Computed values

BCW₄ (space group P2/c, #13) / r2SCAN meta-GGA / volume per atom: 12.8 Å³/atom
Al₃CeNi₂ (space group P6/mmm, #191) / DFT (PBEsol) / volume per atom: 15.8 Å³/atom
BaS (space group Pm-3m, #221), at 6 gigapascals / MACE-MPA-0 (machine-learned potential) / volume per atom: 26.0 Å³/atom; vs measured: BaS (Fm-3m) at ambient pressure: volume = 32.58 Å³/atom (diffraction)
Fe₆O (space group P-31m, #162) / TM / volume per atom: 11.2 Å³/atom
NbPt₂ (space group Immm, #71) / HSE06 hybrid DFT / volume per atom: 15.6 Å³/atom; vs measured: volume = 15.60 Å³/atom (diffraction)
C₄H₄Cl₂ (space group P-1, #2), at 4.5 gigapascals / r2SCAN+D3(BJ) / volume per atom: 10.4 Å³/atom
MoS₄Ta (space group P-6m2, #187) / DFT-LDA / volume per atom: 17.5 Å³/atom
Cs2Sc2As2O (space group I4/mmm) / rev-vdW-DF2 / volume per atom: 26.2 Å³/atom
CdZn2Te3 (space group P3m1) / MACE-MPA-0 (machine-learned potential) / volume per atom: 32.1 Å³/atom
Al₄As₃Ga₄P₅ (space group Pmm2, #25), at 4 gigapascals / SevenNet-0 (machine-learned potential) / volume per atom: 20.8 Å³/atom
GeNi₂ (space group P-62m, #189), under biaxial strain of +2% in the (0001) plane / r2SCAN meta-GGA / volume per atom: 11.8 Å³/atom
B₂Ti₃Zr (space group P1, #1), P1 chemical order, 46% hetero-pairs / DFT (PBEsol) / volume per atom: 13.6 Å³/atom
Cl₆Cu₂Mo (space group R-3, #148), under biaxial strain of -1.5% in the (0001) plane / r2SCAN+D3(BJ) / volume per atom: 21.0 Å³/atom
MoPdTe₄ (space group P2₁/c, #14) / HSE06 hybrid DFT / volume per atom: 23.8 Å³/atom
S₅TeVW₂ (space group P3m1, #156) / rVV10 / volume per atom: 19.5 Å³/atom
Mo₃S₄Te₂ (space group P3m1, #156), under biaxial strain of -3% in the (0001) plane / rev-vdW-DF2 / volume per atom: 19.7 Å³/atom
Ge₂Pb₂Si (space group Cm, #8), ε_[100] = +2%, uniaxial / PET-MAD-S 1.6 (machine-learned potential) / volume per atom: 29.2 Å³/atom
BePPbSb (space group Cc, #9) / HISS / volume per atom: 24.2 Å³/atom
PbSnTe₂ (space group P-1, #2) / rev-vdW-DF2 / volume per atom: 33.0 Å³/atom
GaInPt₄Y₂ (space group P-3m1, #164) / PET-OMat-S (machine-learned potential) / volume per atom: 19.9 Å³/atom
PPt₂ (space group P4/mmm, #123) / r2SCAN meta-GGA / volume per atom: 15.9 Å³/atom
AgNiTi₄ (space group P4/mmm, #123), under biaxial strain of +1% in the (110) plane / HSE06 hybrid DFT / volume per atom: 15.9 Å³/atom
GaSn₂Zr (space group I4/mmm, #139) / r2SCAN meta-GGA / volume per atom: 21.6 Å³/atom
PbTi₃ (space group Pm-3m, #221) / r2SCAN+rVV10 / volume per atom: 18.4 Å³/atom